First-principles data

DFT-PBEsol gives ordered Ga0.5Al0.5P0.5As0.5 [R3m, no. 160] a B_0 of 77 GPa.
DFT-PBEsol gives ordered InAs0.8Sb0.2 [I-4m2, no. 119] a B_0 of 53 GPa.
DFT-PBEsol gives Cd3 Pb1 S4 [Pm-3m, no. 221] a B_0 of 74 GPa.
DFT-PBEsol gives Be1 N1 Na1 [Cmce, no. 64] a B_0 of 78 GPa.
DFT (LDA) gives PbFCl-type LaSeF [P4/nmm, no. 129] a B_0 of 99 GPa.
PET-OMAD-S (machine-learned potential) predicts that Br4 Cl2 Cs1 In1 Zn1 [C2, no. 5] has a B_0 of 16 GPa.
PET-OMat-S (machine-learned potential) predicts that ZrNbW2N4 [Pmm2] has a B_0 of 331 GPa.
MACE-MPA-0 (machine-learned potential) gives B1 Ga3 In1 Sb5 [R3m, no. 160] a B_0 of 49 GPa.
PET-OMat-S (machine-learned potential) gives LaSrMgIn [F-43m] a B_0 of 32 GPa.
MACE-MPA-0 (machine-learned potential) gives RuPtZnAl [F-43m] a B_0 of 204 GPa.
DFT-PBEsol gives Au1 O2 Sc1 [R-3m, no. 166] a B_0 of 151 GPa.
MACE-MPA-0 (machine-learned potential) gives Li2 P2 Rb2 Sr1 [R-3m, no. 166] a B_0 of 21 GPa.
DFT-PBEsol predicts that O5 S1 Sr1 Ta2 [Cm, no. 8] has a B_0 of 82 GPa.
SevenNet-l3i5 (machine-learned potential) gives Al2 Ga3 N4 Sb1 [R3m, no. 160] a B_0 of 106 GPa.
DFT-PBEsol predicts that ordered Ba0.5Sr0.5InO3 [Fm-3m, no. 225] has a B_0 of 113 GPa.
DFT-PBEsol gives γ-MgH2 [Pbcn] (started as Pbcn) a B_0 of 49 GPa. In experiments on it, the bulk modulus is 44 GPa (295 K).
SevenNet-0 (machine-learned potential) predicts that Co2 Ga2 Ge1 [P-3m1, no. 164] has a B_0 of 136 GPa.
DFT-HSE06 predicts that Al3 Pt1 Si2 Zr3 [P-62m, no. 189] has a B_0 of 148 GPa.
PET-MAD-S 1.6+D3(BJ) (machine-learned potential) gives Ac1 N4 P1 Zn2 [I-42m, no. 121] a B_0 of 168 GPa.
DFT-PBEsol gives In1 Li3 Na2 O4 [C2, no. 5] a B_0 of 63 GPa.
PET-OMAD-S (machine-learned potential) predicts that Cd1 Mg2 Se1 Te2 [Cmc21, no. 36] has a B_0 of 39 GPa.
PET-OMat-S (machine-learned potential) gives In4 P4 Se1 Zn1 [R3m, no. 160] a B_0 of 57 GPa.
AM05 predicts that Zn2BiS [R-3m] has a B_0 of 74 GPa.
WC gives CsRbH2Br4 [I422] a B_0 of 11 GPa.